Calculated properties

r²SCAN predicts that YHf$_{2}$NbO$_{8}$ [#13] has a density of 7.88 g/cm³, an energy above competing phases of 70 meV/atom and a cohesive energy of 7.40 eV/atom. r²SCAN+rVV10 predicts that CsSiPTe [#9] has a volume of 35.2 Å³ per atom. r²SCAN predicts that Li$_{2}$RhIr [#187] has a volume of 13.2 Å³ per atom. r²SCAN+rVV10 gives Cs$_{2}$CuSbCl$_{6}$ [#225] a volume of 27.4 Å³ per atom. r²SCAN+rVV10 gives FrGeCl$_{3}$ [#160] a net moment of 0.00 μB per atom. r²SCAN with independent particles and G0W0's gap gives KTaMoO$_{6}$ [#35] (gap: G0W0, wavelength: 285, thickness: 500) a spread of the onset of absorption between polarisations of 0.36 eV, an absorption coefficient at 285 nm of 17.99 per μm, a limiting solar efficiency of a film 500 nm thick of 0.6 %, an electronic permittivity by independent particles of 4.95 and a Abbe number of 17.6. r²SCAN+rVV10 predicts that ZnTe [#216] has a cooling rate of a hot electron by polar phonons of 0.296 eV/ps, a time between a hot electron's emissions of polar phonons of 53.9 fs, a mass of a hot electron of 0.134 mₑ, a cooling rate of a hot hole by polar phonons of 0.583 eV/ps, a time between a hot hole's emissions of polar phonons of 27.3 fs and a mass of a hot hole of 0.551 mₑ. r²SCAN gives NaRh$_{2}$Si$_{2}$ [#139] a density of 5.87 g/cm³, a cohesive energy of 4.97 eV/atom and a states at Fermi level of 0.397 per eV per atom. PBEsol predicts that HfP [Fm-3m] has a logarithmic mean energy of the phonons that couple of 13.0 meV, a London penetration depth without defects of 36 nm, a coherence length without defects of 226 nm, a spread of the superconducting gap over the Fermi surface of 58 % and a product of λ and the phonons' mean square energy of 249 meV². r²SCAN gives Nd$_{2}$UO$_{6}$ [#71] an energy of formation of -3.63 eV per atom. r²SCAN predicts that Hf6RuSb2 [P-62m] has a net moment of 0.00 μB per atom. HSE06 gives KVO$_{3}$ [#57] a calculated band gap of 4.66 eV. As measured, it has a band gap of 3.1 eV (powder, 295 K, diffuse reflectance). r²SCAN's bands fitted to HSE06's (with spin-orbit coupling) gives Na$_{2}$PtH$_{4}$ [#139] (temperature: 600, bands: hse06, doping: 20) a band gap of the bands used, in HSE06 with spin-orbit coupling, negative for an overlap of 2.94 eV. Boltzmann equation in r²SCAN+rVV10 predicts that PbIn$_{2}$S$_{4}$ [#62] (temperature: 300) has a mean lattice thermal conductivity at 300 K by the Boltzmann equation in r2SCAN of 0.73 W/(m K), a lattice thermal conductivity in its worst direction at 300 K by the Boltzmann equation in r2SCAN of 0.57 W/(m K), a ratio of the best direction's lattice thermal conductivity to the worst's at 300 K by the Boltzmann equation in r2SCAN of 1.82, a mean width of the phonons, as a share of their frequency, in r2SCAN with dispersion forces at 300 K of 6.0 % and a share of the lattice thermal conductivity that is tunnelling between modes in r2SCAN with dispersion forces at 300 K of 39 %. r²SCAN predicts that orthorhombic NaO6ScSe2 [Pnma] has an energy of formation of -1.86 eV per atom. r²SCAN predicts that LaTc4Si2 [Cmmm] has an energy of formation of -0.54 eV per atom.